Simulation summary

rocksalt potassium fluoride by MS2 → lattice constant a 5.331 Å; vs experimental value: a = 5.34 Å (298 K)
orthorhombic Sb2Se3 (Pnma) by r2SCAN+D4 → lattice constant a 12.098 Å, lattice constant b 3.989 Å, lattice constant c 11.634 Å; vs experimental value: a = 11.775, b = 3.975, c = 11.626 Å (orthorhombic, 300 K, Pnma setting, powder XRD, on the paper's own axes)
Tl3AsSe3 (thallium arsenic selenide) (R3m) by PBEsol → lattice constant a 9.778 Å, lattice constant c 7.058 Å; vs experimental value: a = 9.8, c = 7.08 Å
Gd3Ga5O12 (GGG) (Ia-3d) by BLYP → lattice constant a 12.636 Å; vs experimental value: a = 12.384 Å (garnet, single crystal)
Nb3Br8 (triniobium octabromide) (R-3m) by PBE0 → lattice constant a 7.100 Å, lattice constant c 43.844 Å; vs experimental value: a = 7.08, c = 38.975 Å (β)
α-elemental thallium by vdW-DF2 → lattice constant a 3.765 Å, lattice constant c 5.926 Å; vs experimental value: a = 3.46, c = 5.53 Å (hexagonal)
RuO2 (ruthenia) (P42/mnm) by HSEsol → lattice constant a 4.460 Å, lattice constant c 3.079 Å; vs experimental value: a = 4.51, c = 3.11 Å (tetragonal)
half-Heusler ZrCoSb by RPBE → lattice constant a 6.140 Å; vs experimental value: a = 6.068 Å (MgAgAs type (half-Heusler))
KBiSe2 (R-3m) by revPBE → lattice constant a 4.364 Å, lattice constant c 23.659 Å; vs experimental value: a = 4.264, c = 23.029 Å (298 K, diffraction)
IrS2 (Pnma) by revPBE+D3 → lattice constant a 19.641 Å, lattice constant b 3.558 Å, lattice constant c 5.583 Å; vs experimental value: a = 19.791, b = 3.567, c = 5.624 Å (diffraction, on the paper's own axes)
ThOS (thorium oxide sulfide) (P4/nmm) by B3LYP → lattice constant a 4.006 Å, lattice constant c 6.857 Å; vs experimental value: a = 3.96, c = 6.75 Å (tetragonal)
marcasite-type ruthenium diphosphide by revTPSS → lattice constant a 5.112 Å, lattice constant b 5.891 Å, lattice constant c 2.856 Å; vs experimental value: a = 5.117, b = 5.891, c = 2.871 Å (diffraction, on the paper's own axes)
B1 sodium fluoride by optB88-vdW → lattice constant a 4.633 Å; vs experimental value: a = 4.629 Å (rock salt)
HoIr (Pm-3m) by vdW-DF3-opt2 → lattice constant a 3.380 Å; vs experimental value: a = 3.383 Å (diffraction)
euclase (BeAlSiO4(OH)) by LDA → lattice constant a 4.584 Å, lattice constant b 14.193 Å, lattice constant c 4.743 Å, cell angle β 100.15 degrees; vs experimental value: c = 4.633 Å (euclase, monoclinic, single crystal, 300 K, P21/a setting, single-crystal XRD, on the paper's own axes)
ZnSeO3 (zinc selenite) (Pbca) by revPBE+D3 → lattice constant a 6.249 Å, lattice constant b 12.133 Å, lattice constant c 7.108 Å; vs experimental value: a = 6.225, b = 11.976, c = 7.188 Å (diffraction, on the paper's own axes)